{"compound": "tetragonal LaPr3Co8As8", "space_group": "#123", "method": "DFT-r2SCAN", "density [g/cm³]": 8.02, "energy above competing phases [meV/atom]": 62, "states at Fermi level [per eV per atom]": 0.42}
{"compound": "Rh2InSn2", "space_group": "Pmmn", "system": "(010) surface", "method": "DFT-r2SCAN", "surface energy [J/m²]": 0.90}
{"compound": "tetragonal K5AgO2Se", "space_group": "#123", "method": "DFT-HSE06", "computed least direct gap [eV]": 2.90}
{"compound": "orthorhombic Ti15VN8", "space_group": "#44", "method": "DFT-r2SCAN", "magnetic moment [μB per atom]": 0.00}
{"compound": "tetragonal La2Pt4ZnSi3(1 1 2) surface", "space_group": "#115", "method": "DFT-r2SCAN", "remark": "on (112), S next to La, H to La and Pt", "barrier to splitting adsorbed H2S in r2SCAN [eV]": 0.00, "transition-state energy for splitting H2S in r2SCAN [eV]": -0.667}
{"compound": "β-gallium monosulfide", "system": "start: r²SCAN", "method": "G₀W₀@r2SCAN", "least direct gap by G0W0 from r2SCAN [eV]": 2.93, "excess of the least direct gap over the band gap by G0W0 from r2SCAN [eV]": 0.20, "expt.": "smallest direct gap 3.05 eV"}
{"compound": "Fe2Co3Ge", "space_group": "P-3m1", "system": "(10-14) surface", "method": "RPBE", "adsorption energy of COOH by RPBE [eV]": -0.75, "adsorption energy of HCOO by RPBE [eV]": -1.29, "adsorption energy of COOH less that of HCOO by RPBE [eV]": 0.537}
{"compound": "ThPdSi", "space_group": "I41md", "method": "DFT-r2SCAN", "volume [Å³ per atom]": 21.4}
{"compound": "M-holmium orthotantalate", "method": "DFT-HSE06", "remark": "4f levels left out", "computed band gap [eV]": 5.75}
{"compound": "orthorhombic DyPoBr", "space_group": "#59", "method": "r2SCAN+rVV10", "density [g/cm³]": 6.96}
{"compound": "alpha2-Ti3Ga", "method": "DFT-r2SCAN", "bulk modulus [GPa]": 118}
{"compound": "hexagonal SmZn3P3", "space_group": "#194", "method": "DFT-HSE06", "remark": "4f levels left out", "computed band gap [eV]": 0.59}